* trigonal CaOsRuO₆ in P312, in the unit cell of SrOsRuO₆: DFT-LDA calculated minimum direct band gap 0.199 eV
* trigonal Cu₂Zn₃ in P3̄m1: r2SCAN meta-GGA phonon contribution to the basal-plane electrical resistivity at 300 K 9.344 micro-ohm cm, phonon-induced electrical resistivity in the c direction at 300 K 10.21 micro-ohm cm, dimensionless electron–phonon coupling λel-ph 0.628, electronic MFP λe (T = 300 K) 8.799 nm [measured: Cu0.4Zn0.6 (alloy, γ, I-43m): resistivity 12 μΩ cm (298 K, approximate, read from composition curve)]
* hexagonal AlZr₄InC₂ in P6̄m2, in the unit cell of MgZr₄InC₂: GGA-PBEsol phonon contribution to the basal-plane electrical resistivity at 300 K 13.77 micro-ohm cm, phonon-induced electrical resistivity in the c direction at 300 K 86.71 micro-ohm cm, dimensionless electron–phonon coupling λel-ph 0.206, electronic MFP λe (T = 300 K) 12.18 nm
* rhombohedral Ca₂LaTaO₆ in R3̄: vdW-DF-C09 (remark: doubtful: it includes the strain energy of another functional's geometry) enthalpy of formation -3.4 eV per atom
* epsilon-indium(III) sulfide, (101̄0)-plane biaxial strain: -0.5%: GGA-PBEsol (remark: without LO-TO splitting) highest-frequency Γ mode without LO–TO splitting 337 cm^-1 [measured: unstrained In2S3 (tetragonal defect spinel, I41/amd): highest zone-centre phonon 367 cm⁻¹ (Raman scattering)]
* orthorhombic strontium metasilicate in P2₁2₁2₁: GGA-PBEsol G_Hill 35.54 GPa, modulus of elasticity (Hill average) 89.34 GPa, Poisson's ratio (Voigt–Reuss–Hill average) 0.257, aggregate compressional wave velocity VP 5.294 km/s, polycrystalline shear wave velocity 3.028 km/s
* cubic HfAuAl in F4̄3m, (001)-plane biaxial strain: +1%: PET-OMAD-S (machine-learned potential) E(ε) − E(0) 2.619 meV per atom, average of the two in-plane principal stresses (tension taken as positive) 2.100 GPa
* In3GaAsN2Sb in Cm: AM05 calculated band gap 0.0 eV
* Li2O in Fm-3m, +0.5% uniaxial strain along [001]: GGA-PBEsol E(ε) − E(0) 0.039 meV per atom, uniaxial tensile stress (negative in compression) 1.022 GPa
* hexagonal Sc₃ZnN in P6₃/m: r2SCAN meta-GGA crystallographic density Dx 4.098 g/cm3, ⟨dNN⟩ 2.312 Å, lattice constant a 6.158 Å, lattice parameter c 5.287 Å, average distance from the N site to its 6 nearest neighbors 2.179 Å
* hexagonal Hg₃S₂Se in P6₃mc: PET-MAD-S 1.6 (machine-learned potential) elastic stiffness coefficient c44 11.66 GPa, Poisson's ratio (Voigt–Reuss–Hill average) 0.377, aggregate compressional wave velocity VP 3.034 km/s, polycrystalline shear wave velocity 1.350 km/s, θD from elastic constants 150.5 K
* zinc-blende cadmium selenide in F4̄3m, (110)-plane biaxial strain: -1%: bond-order (force field) average volume per atom 27 Å³/atom [measured: unstrained CdSe (P63mc): volume 28.05 Å³/atom (diffraction)]
* rhombohedral LiPtF₆ in R3̄: OFR2 DOS within ~0.2 eV of EF 1.038 states/eV per atom
* tetragonal potassium tellurate in I4/mmm: MACE-MPA-0 (machine-learned potential) wavenumber of the lowest-lying optical phonon at the Brillouin zone centre (negative if imaginary) 116.5 cm^-1
* LaLuCo2Si2 in Imma: rMS-RPBEl (remark: doubtful: it includes the strain energy of another functional's geometry) mixing enthalpy with respect to P4/nmm LaCoSi and P4/nmm LuCoSi 26.32 meV per atom
* Sc4C2SbTe in P-6m2: HSE06 hybrid DFT calculated band gap 0.0 eV